PET-OMAD-S (machine-learned potential) gives Ag4 Ga3 Mg1 Sr2 (space group #115) a lowest Γ-point phonon frequency excluding acoustic modes (imaginary reported as negative) of 50.49 cm⁻¹.
DFT (r2SCAN) gives manganese aluminum (MnAl) (space group #221) (+2.4% (001) biaxial strain, out-of-plane dimension fixed) a computed E_g of 0.00 eV.
PET-OMat-S (machine-learned potential) predicts that ordered Pb2MgSe2.5Te0.5 (space group #164) has a bulk modulus K of 47 GPa.
In the lab, K4HgP2 (R-3m) shows a volume of 35.78 Å³/atom (diffraction). DFT-PBEsol predicts that K4HgP2 (space group R-3m) has a mean atomic volume of 34.9 A^3/atom.
DFT-PBEsol predicts that Bi1 La1 O6 Zn2 (space group #148) (remark: without LO-TO splitting) has a maximum zone-center phonon frequency (no LO-TO splitting) of 590 cm⁻¹.
HSE12s gives Br2 Cs1 Cu1 (space group #129) a mean atomic volume of 32.7 A^3/atom.
Experimentally, TeO2 (P41212) has a volume of 14.70 Å³/atom (diffraction). PET-MAD-S 1.6+D3(BJ) (machine-learned potential) predicts that tellurium dioxide (TeO2) (space group #15) has a mean atomic volume of 15.2 A^3/atom.
rMS-RPBEl predicts that As1 Na1 Rh1 (space group #198) (in the unit cell of SrRhAs) has an electronic density of states near the Fermi level (within about 0.4 eV) of 0.590 states/eV per atom.
hybrid DFT (HSE06) predicts that La2Pd4GaAl3 (space group P-4m2) has a mean atomic volume of 19.7 A^3/atom.
DFT-PBEsol predicts that Ce1 Mg4 Nd1 Si4 (space group #139) has an electronic density of states near the Fermi level (within about 0.2 eV) of 1.371 states/eV per atom, an electron spin polarization in an energy window around E_F of 68.73 % and a largest atomic spin magnetic moment of 3.269 μB.
DFT (r2SCAN) gives Ir1 Mg3 O6 (space group #148) (+1% biaxial strain parallel to (0001)) a cell length a of 8.663 angstrom, a lattice parameter c of 10.03 angstrom, a crystal density of 5.518 g/cc, an average nearest-neighbor distance of 1.959 angstrom, a shortest Mg–neighbor distance in the first coordination shell of 2.008 angstrom and a longest Mg–neighbour distance in the first coordination sphere of 2.198 angstrom.
r2SCAN-L predicts that Ag1 O7 Sc1 V2 (space group #5) has a heat of formation of -2.53 eV/atom.
MACE-MPA-0 (machine-learned potential) predicts that TiSi (space group Cmmm) (+1% uniaxial strain along [001]) has a mean atomic volume of 14.4 A^3/atom.
MACE-MPA-0 (machine-learned potential) gives Co3 Ni2 Pd1 Pt2 (space group #47) (uniaxial strain ∥ [001]: -1.2%) a mean atomic volume of 12.9 A^3/atom.
AM05 predicts that AlGaN2 (space group P3m1) (+2.4% uniaxial strain along [0001]) has a mean atomic volume of 11.2 A^3/atom.
hybrid DFT (HSE06) gives Ca1 Fe1 Ge2 Ir1 (space group #119) (-0.75% biaxial strain parallel to (100)) an electronic density of states near the Fermi level (within about 0.2 eV) of 0.285 states/eV per atom, an electron spin polarization in an energy window around E_F of 16.34 % and a largest atomic spin magnetic moment of 3.187 μB.